Computed values

1. BaGa2GeSe6 (BGGSe) (space group P1): Boltzmann equation in r2SCAN share of the lattice thermal conductivity that is tunnelling between modes at 300 K by the Boltzmann equation in r2SCAN 18.82 %, ratio of the best direction's lattice thermal conductivity to the worst's at 300 K by the Boltzmann equation in r2SCAN 1.24, lattice thermal conductivity in its worst direction at 300 K by the Boltzmann equation in r2SCAN 0.57 W/(m K), mean width of the phonons, as a share of their frequency, in r2SCAN at 300 K 3.0 %, mean lattice thermal conductivity in r2SCAN at 300 K 0.626 W/(m K); vs lab value: BaGa2GeSe6 (R3): thermal conductivity = 0.76 W/(m K) (along c, 298 K)